GGA-PBE run on C49 TiSi2 (space group Cmcm), (001) surface, 7.2 Å film finished: calculated band gap = 0.00 eV [experimental value: bulk TiSi2 (C49, Cmcm): band gap = 0 eV (metallic, no gap)]
HSE06@PBE run on Al2In2P3As (space group Cmm2) finished: calculated band gap = 1.87 eV
r²SCAN+D3(BJ)-ATM run on WZ indium(III) phosphide finished: calculated band gap = 1.16 eV [experimental value: InP (P63mc): band gap = 1.42 eV (nanostructure, 300 K, photoluminescence)]
DFT-LDA run on LiSbF2Br2 (space group Pmn21), (100) surface plane, d_slab = 3.9 Å finished: calculated band gap = 2.96 eV